{"compound": "LaFe₂AsN", "space_group": "Cmcm", "method": "DFT-PBEsol", "D(E) averaged from about 0.2 eV below to about 0.2 eV above E_F [states/eV per atom]": 0.598}
{"compound": "CuAl₇", "space_group": "C2/m", "system": "-1.2% biaxial strain in the (001) plane", "method": "DFT-PBEsol", "D(E) averaged from about 0.2 eV below to about 0.2 eV above E_F [states/eV per atom]": 0.369, "E_strained − E_unstrained [meV per atom]": 2.103, "average in-plane stress (tensile positive) [GPa]": -1.924}
{"compound": "NiAg", "space_group": "P6₃/mmc", "method": "DFT-PBEsol", "E_f [eV atom⁻¹]": 0.3}
{"compound": "KLuSn₂O₆", "space_group": "P4/mmm", "method": "DFT-PBEsol", "E_f [eV atom⁻¹]": -2.1}
{"compound": "NbWMo2Se8", "space_group": "Imm2", "method": "GFN1-xTB (tight binding)", "theoretical bandgap [eV]": 0.0}
{"compound": "Ge₂SSe", "space_group": "R3̄m", "method": "TASK", "remark": "doubtful: the gap is so narrow that the bands may be inverted", "hole conductivity effective mass (directional harmonic mean) [m_0]": 0.030}
{"compound": "B2 NiAl", "space_group": "Pm-3m", "system": "at 1.5 GPa", "method": "DFT (LDA)", "remark": "without LO-TO splitting", "highest-frequency Γ mode without LO–TO splitting [1/cm]": 314}
{"compound": "SiSn", "space_group": "P6₃mc", "method": "HSEsol", "theoretical bandgap [eV]": 0.7}
{"compound": "ZnSO₄", "space_group": "Pnma", "system": "-0.8% uniaxial strain along [010]", "method": "PET-OMAD-S+D3(BJ) (machine-learned potential)", "cell volume per atom [A^3/atom]": 11, "experiment": "unstrained ZnSO4 (Pnma): volume = 11.48 Å³/atom (diffraction)"}
{"compound": "InSbS4", "space_group": "Cmmm", "system": "at 2 GPa", "method": "DFT-PBEsol", "distance from sulfur to the furthest atom in its first coordination sphere [Å]": 2.654, "(V − V_0)/V_0 [%]": -3.010}
{"compound": "Ga₃AlAs₃Sb", "space_group": "Pmm2", "method": "GFN1-xTB (tight binding)", "G_Hill [GPa]": 22.55, "isotropic Young's modulus in the Voigt–Reuss–Hill (VRH) scheme [GPa]": 60.00, "ν_H": 0.330, "Vickers hardness (empirical model) [GPa]": 3.405, "v_L (polycrystal) [km s⁻¹]": 4.258, "polycrystalline shear wave velocity [km s⁻¹]": 2.143}
{"compound": "Mo₂N", "space_group": "R3̄m", "method": "DFT-PBE", "cell volume per atom [A^3/atom]": 12, "experiment": "Mo2N (I41/amd): volume = 11.76 Å³/atom (diffraction)"}